First-principles data

| Formula | Symmetry | Theory | Minimum direct band gap (QSGW) [eV] | expt. |
|---|---|---|---|---|
| tetragonal CdBeSe2 | I-42d, #122 | QSGW | 3.68 | - |
| tetragonal CsMg4Sb3 | P4/mmm, #123 | QSGW | 2.34 | - |
| monoclinic ZnSbO3F | Cm, #8 | QSGW | 4.94 | - |
| Y2Te2Se | R-3m | QSGW | 2.28 | - |
| tetragonal Li2CdGeO4 | I-42m, #121 | QSGW | 6.49 | - |
| SnS | Pnma | QSGW | 1.51 | smallest direct gap 1.3 eV (orthorhombic, approximate) |
| orthorhombic ordered Mg0.5Cd0.5As2 | F222, #22 | QSGW | 1.79 | - |
| BaSiF6 | R-3m | QSGW | 14.85 | - |
| monoclinic GaCl3 | P21/c, #14 | QSGW | 8.15 | - |
| AlSb | F-43m | QSGW | 2.74 | smallest direct gap 2.3 eV |
| cubic Cd4Zn4S7 | F-43m, #216 | QSGW | 2.71 | - |
| orthorhombic Cs2MgSe2 | Ibam, #72 | QSGW | 5.39 | - |